Computed values

Li4MnW3O12 in P2, no. 3 by r²SCAN+U -> largest atomic magnetic moment 4.14 Bohr magnetons, saturation magnetization 0.00 T, energy change from FM to the most stable non-FM ordering -1 meV per magnetic atom
Sr7Mn6O19 in C2/m, no. 12 by r2SCAN meta-GGA -> largest atomic magnetic moment 2.36 Bohr magnetons, saturation magnetization 0.00 T, energy change from FM to the most stable non-FM ordering -88 meV per magnetic atom
V5Mo4Al in P4/mmm, no. 123 by r2SCAN meta-GGA -> largest atomic magnetic moment 0.83 Bohr magnetons, saturation magnetization 0.00 T, unsigned degree of spin polarisation at EF 0.00 %, energy change from FM to the most stable non-FM ordering -13 meV per magnetic atom
Fe6Ga2N in P4/mmm, no. 123 by r2SCAN meta-GGA -> largest atomic magnetic moment 2.72 Bohr magnetons, saturation magnetization 0.62 T, unsigned degree of spin polarisation at EF 11 %, energy change from FM to the most stable non-FM ordering -31 meV per magnetic atom
CePd2Ga3 in P6/mmm, no. 191 by r2SCAN meta-GGA (remark: the magnetic order is undecided) -> largest atomic magnetic moment 0.91 Bohr magnetons, unsigned degree of spin polarisation at EF 31 %
ZrTiTe3 in P-31c, no. 163 by r²SCAN+rVV10 -> largest atomic magnetic moment 0.99 Bohr magnetons, saturation magnetization 0.00 T, unsigned degree of spin polarisation at EF 0.00 %, energy change from FM to the most stable non-FM ordering -9 meV per magnetic atom
TmAl in Cmcm, no. 63 by r²SCAN+rVV10 (remark: 4f moments left out; the magnetic order is undecided) -> largest atomic magnetic moment 0.13 Bohr magnetons, saturation magnetization 0.09 T, unsigned degree of spin polarisation at EF 27 %; vs observed: TmAl (Pbcm): ordered moment = 5.5 μB (for Tm, 4.2 K, site I)
Hg2Ni2OF6 in Fd-3m by r²SCAN+rVV10 -> largest atomic magnetic moment 1.70 Bohr magnetons, saturation magnetization 0.00 T, energy change from FM to the most stable non-FM ordering -24 meV per magnetic atom
Ti6Ga2C in P-3m1, no. 164 by r2SCAN meta-GGA -> largest atomic magnetic moment 0.28 Bohr magnetons, saturation magnetization 0.00 T, unsigned degree of spin polarisation at EF 0.00 %, energy change from FM to the most stable non-FM ordering -5 meV per magnetic atom
Gd3Rh2Tl3 in P-62m by r2SCAN meta-GGA (remark: the magnetic order is undecided) -> largest atomic magnetic moment 7.09 Bohr magnetons, saturation magnetization 0.45 T, unsigned degree of spin polarisation at EF 5 %, energy change from FM to the most stable non-FM ordering -3 meV per magnetic atom
HfZnAl in Imma by r2SCAN meta-GGA (remark: the magnetic order is undecided) -> largest atomic magnetic moment 0.20 Bohr magnetons, saturation magnetization 0.00 T, unsigned degree of spin polarisation at EF 0.00 %, energy change from FM to the most stable non-FM ordering -3 meV per magnetic atom
CrF3 (chromium trifluoride) in R-3c, no. 167 by r²SCAN+U -> largest atomic magnetic moment 2.40 Bohr magnetons, saturation magnetization 0.00 T, energy change from FM to the most stable non-FM ordering -7.2 meV per magnetic atom; vs observed: ordered moment = 3 μB (rhombohedral VF3 type, for Cr, neutron diffraction)
antiperovskite Ca3GeN by r²SCANh (remark: the magnetic order is undecided) -> largest atomic magnetic moment 0.36 Bohr magnetons, saturation magnetization 0.07 T, energy change from FM to the most stable non-FM ordering 13 meV per magnetic atom
La7Ga16ZrO36 in P1, no. 1 by HSEsol (remark: the magnetic order is undecided) -> largest atomic magnetic moment 0.07 Bohr magnetons, saturation magnetization 0.02 T
ZrFe3 in P63/mmc by r2SCAN meta-GGA -> largest atomic magnetic moment 2.67 Bohr magnetons, saturation magnetization 1.23 T, unsigned degree of spin polarisation at EF 2 %, energy change from FM to the most stable non-FM ordering 79 meV per magnetic atom
Fe5Ni4 in I4/mmm by r2SCAN meta-GGA -> largest atomic magnetic moment 3.00 Bohr magnetons, saturation magnetization 1.95 T, unsigned degree of spin polarisation at EF 34 %, energy change from FM to the most stable non-FM ordering 103 meV per magnetic atom
Cu3Nb2O8 in P-1, no. 2 by r²SCAN+U -> largest atomic magnetic moment 0.71 Bohr magnetons, saturation magnetization 0.00 T, energy change from FM to the most stable non-FM ordering -7 meV per magnetic atom; vs observed: ordered moment = 0.69 μB (triclinic, polar helicoidal magnetic phase, powder, for Cu, 1.6 K)
layered double perovskite La2CuSnO6 by r2SCAN meta-GGA -> largest atomic magnetic moment 0.53 Bohr magnetons, saturation magnetization 0.00 T, energy change from FM to the most stable non-FM ordering -106 meV per magnetic atom
Nb3MoSe8 in R3m, no. 160 by r²SCAN+rVV10 -> largest atomic magnetic moment 0.59 Bohr magnetons, saturation magnetization 0.00 T, energy change from FM to the most stable non-FM ordering -16 meV per magnetic atom
NiAl7W12O48 in P1, no. 1 by PBE0 (remark: the magnetic order is undecided) -> largest atomic magnetic moment 2.23 Bohr magnetons, saturation magnetization 0.03 T
FeZr7O16 in P1, no. 1 by r2SCAN meta-GGA -> largest atomic magnetic moment 3.06 Bohr magnetons, saturation magnetization 0.00 T, energy change from FM to the most stable non-FM ordering -1 meV per magnetic atom
Ag8CrSb7S8 in P1, no. 1 by r²SCAN+rVV10 (remark: the magnetic order is undecided) -> largest atomic magnetic moment 2.89 Bohr magnetons, saturation magnetization 0.06 T, energy change from FM to the most stable non-FM ordering 0.0 meV per magnetic atom
hcp Dy in P63/mmc by r2SCAN meta-GGA (remark: 4f moments left out; the magnetic order is undecided) -> largest atomic magnetic moment 0.35 Bohr magnetons, saturation magnetization 0.22 T, unsigned degree of spin polarisation at EF 1 %, energy change from FM to the most stable non-FM ordering 0.9 meV per magnetic atom; vs observed: ordered moment = 9.5 μB (for Dy, same in ferromagnetic and helical states, neutron diffraction), saturation magnetisation = 3.669 T (extrapolated to 0 K)
Ba(O2)2 (barium superoxide) in C2/c, no. 15 by r²SCAN+rVV10 -> largest atomic magnetic moment 0.42 Bohr magnetons, saturation magnetization 0.33 T, energy change from FM to the most stable non-FM ordering 8 meV per magnetic atom